DFT results

crystal, symmetry, system, functional, atomic volume [A^3/atom], lab value
Pt2Ga3, P-3m1, -, DFT-r2SCAN, 16, volume 15.95 Å³/atom (diffraction)
RuCuAl4, P4/nmm, -2% biaxial strain in the (001) plane, PW91, 16, -
BST50, R3m, -1% biaxial strain in the (0001) plane, PET-OMat-S+D3(BJ) (machine-learned potential), 12, -
Ta2RuCN2, Cm, -, DFT-PBE, 12, -
cubic perovskite strontium stannate, -, -1% uniaxial strain along [111], DFT-PBEsol, 13, unstrained SrSnO3 (Pnma): volume 13.07 Å³/atom (diffraction)
ScInAl2N4, I-4, +2.4% uniaxial strain along [001], DFT-PBEsol, 13, -
Cd2ZnTe3, Cm, -, BLYP+D3, 34, -
BaSrZr2O6, Amm2, -, DFT-PBEsol, 14, -
TiTaC2, Pmm2, -, DFT-PBEsol, 11, -
K2NaCl3, I4/mmm, -1% biaxial strain in the (001) plane, PET-MAD-S 1.6 (machine-learned potential), 28, -
TaVN2, P-6m2, -1% biaxial strain in the (0001) plane, DFT-PBEsol, 9, -
SrZn2, Fd-3m, -, RPBE, 24, SrZn2 (Imma): volume 24.28 Å³/atom (diffraction)
HfVSi2, Pmmm, -, DFT-r2SCAN, 15, -
FeTaO4, P21/c, +2.4% uniaxial strain along [100], PET-OMat-S (machine-learned potential), 12, -
Ga5InN6, P2/m, -, DFT-PBEsol, 10, -
Ba2TiSnO6, P4/mmm, -, DFT (LDA), 13, -
Y2O3, Pccn, -, DFT-r2SCAN, 15, "Y2O3 (Ia-3): volume 15.07 Å³/atom (298 K, diffraction)"
3R-molybdenum diselenide, -, -3% biaxial strain in the (0001) plane, PET-MAD-S 1.6+D3(BJ) (machine-learned potential), 20, -
Pb3ZnS4, R-3m, at 6 GPa, CHGNet 0.3.0 (machine-learned potential), 22, -
Zr5Al2C3, R-3m, -, DFT-r2SCAN, 17, -
Na6AsPSe8, P-4, +0.75% biaxial strain in the (001) plane, DFT-PBEsol, 24, -
ordered Ge2.5Si0.5N4, Pm, +2.25% uniaxial strain along [010], PET-OMAD-S (machine-learned potential), 12, -
TaHf2C3, Immm, -, DFT-PBE, 12, -
Nb4BPTe2, P-3m1, +0.75% biaxial strain in the (0001) plane, DFT-PBE, 18, -